Simulation summary

## Ge1 Pd1 Pt1 Si1 in Cm, no. 8
MACE-MPA-0 (machine-learned potential) results
volume per atom: 15.8 Å^3/atom

## Re2 Ta1 in I4/mmm, no. 139, (110) facet, 6.7 Å film
PET-MAD-S 1.6 (machine-learned potential) results
surface energy γ: 2.89 J/m2

## B1 LuN
DFT-LDA results
lattice constant a: 4.662 Å
density: 12.38 g/cm³
average nearest-neighbor distance ⟨dNN⟩: 2.331 Å
mean bond length at the Lu site for 6-fold coordination: 2.331 Å
expt.: a = 4.76 Å (powder), density = 11.6 g/cm³

## Al2 Ga1 In1 O6 in Cm, no. 8, Cd(Al) (6-fold site), 1 in 6
GGA-PBEsol results
lattice constant a: 12.65 Å
unit-cell parameter b: 3.132 Å
c lattice constant: 5.864 Å
average nearest-neighbor distance at the 6-coordinate dopant site: 2.270 Å
relative change in volume per atom: 4.702 %

## Al2 N5 Sc3 in R3̄m, no. 166
PBE0 results
calculated maximum gap around the Fermi energy: 2.015 eV
calculated ε(lowest unoccupied) − ε(highest occupied): 2.015 eV

## C2 Nb1 Zr1 in R3̄m, no. 166, Sc(Zr), 14.3% Sc
r²SCAN results
lattice constant a: 3.234 Å
c lattice constant: 15.95 Å
average nearest-neighbor distance at the 6-coordinate dopant site: 2.329 Å
relative change in volume per atom: -0.348 %

## Li2CdZnP2 in R3m, neutral Zn vacancy, 24-atom cell, from the pure elements
DFT-LDA results
remark: doubtful: it includes the strain energy of another functional's geometry
E_form: 2.33 eV

## B1 C1 Zr2 in R3̄m, no. 166, Ta(Zr), 1 in 14
GGA-PBE results
mean density of states in a window of roughly ±0.4 eV centred on EF: 0.370 states/eV per atom

## Pb2 S1 Te1 in R3̄m, no. 166, neutral S(Te), 28-atom cell
r2SCAN+rVV10 results
calculated maximum gap around the Fermi energy: 0.945 eV
calculated ε(lowest unoccupied) − ε(highest occupied): 0.945 eV

## delafossite CuInO₂ in R3̄m, no. 166, (101̄0) facet, 5.8 Å film
PBE+D3(BJ) results
work function Φ: 5.42 eV

## Hg3 S4 Se2 Zn3 in P1, no. 1
PBE0 results
remark: doubtful: it includes the strain energy of another functional's geometry
mixing energy relative to Hg₃S₂Se and Zn₃S₂Se in the Cm structure: 15.88 meV/atom

## WP2 in C2/m, (100) surface, 11.1 Å film
GGA-PBEsol results
work function Φ: 4.69 eV

## KSbO2 in C2/c, (001) surface, 6.9 Å film
GGA-PBEsol results
calculated band-gap energy: 1.89 eV

## Al5 N6 Sc1 in C2/m, no. 12
r²SCAN results
formation energy: -1.57 eV per atom

## ZrTi3O8 in P2/m, neutral O vacancy (site 2 of 4), 48-atom cell
GGA-PBEsol results
total magnetic moment per cell: 2 μ_B
largest on-site spin moment: 0.174 μ_B

## S2 Se6 Ta1 W2 Zr1 in Pm, no. 6
GFN1-xTB (tight binding) results
remark: doubtful: it relaxed to a cell whose proportions differ from the given one's by over 8%
volume per atom: 19.2 Å^3/atom